formula & space group & case & theory & volume [Å³/atom] & experimental value \\
\hline
ordered Ga$_{0.5}$Al$_{0.5}$Bi & No. 156 & - & DFT-PBEsol & 31.9 & - \\
Ba2LaNbO6 & C2/m & - & PET-OMat-S (machine-learned potential) & 16.7 & volume = 16.10 Å³/atom (diffraction) \\
MoVSn$_2$Se$_8$ & No. 10 & at 2 GPa & rev-vdW-DF2 & 22.3 & - \\
Ta$_4$WC$_5$ & No. 166 & - & DFT-r2SCAN & 11.0 & - \\
TiW$_2$NbS$_8$ & No. 156 & +1% equibiaxial strain in (0001) & GFN1-xTB (tight binding) & 17.0 & - \\
In$_4$GaAlP$_6$ & No. 8 & - & DFT-PBEsol & 23.6 & - \\
orthorhombic SiSe2 & Ibam & +3% biaxial strain in the (100) plane & rev-vdW-DF2 & 28.8 & unstrained SiSe2 (Ibam): volume = 28.25 Å³/atom (diffraction) \\
CdPb & No. 187 & - & DFT-PBEsol & 26.1 & - \\